## VMo2TaS8 (P3m1)
r2SCAN meta-GGA results
magnetic moment: 0.13 μB per atom

## Co3NiAl2 (Cm)
HSE06 hybrid DFT results
magnetic moment: 0.99 μB per atom

## Fe6AlGe (P4/mmm)
GGA-PBEsol results
magnetic moment: 1.65 μB per atom

## La2NiO4 (I4/mmm)
r²SCAN+rVV10 results
magnetic moment: 0.00 μB per atom

## NaGdSe2 (R-3m)
HSE06 hybrid DFT results
magnetic moment: 1.75 μB per atom

## UAu2Sn (R-3m)
GGA-PBEsol results
magnetic moment: 0.00 μB per atom

## Fe2AlB2 MAB phase, 120-degree spiral spin configuration
GGA-PBEsol results
magnetic moment: 0.00 μB per atom
experimental value: Fe2AlB2 (Cmmm): net moment 0.48 μB/atom (at 2 K, by magnetometry, on a single crystal)

## Mn2Se3 (P21/m)
HSE06 hybrid DFT results
magnetic moment: 1.60 μB per atom

## Mn3Ga4 (Immm)
r2SCAN meta-GGA results
magnetic moment: 1.33 μB per atom

## Sr2FeTaO6 (P4/mmm), biaxially strained by +2% in the (001) plane
vdW-DF-cx results
magnetic moment: 0.36 μB per atom

## Cr2Al (P-3m1), all spins aligned parallel
WC results
magnetic moment: 0.00 μB per atom

## Nb4Mn4Ni4Tl3Ga (P-43m)
WC results
remark: not the ground state
magnetic moment: 0.49 μB per atom

## Ba3Mn2FeO9 (P3m1)
HSE06 hybrid DFT results
magnetic moment: 0.27 μB per atom

## Mn3Co3Pt2Ni2 (P4mm)
GGA-PBEsol results
magnetic moment: 1.36 μB per atom

## HfNbMoS6 (R3)
mBEEF results
remark: not the ground state
magnetic moment: 0.33 μB per atom

## hexagonal Mn3Sn (P63/mmc)
PBEsol+SOC results
magnetic moment: 2.43 μB per atom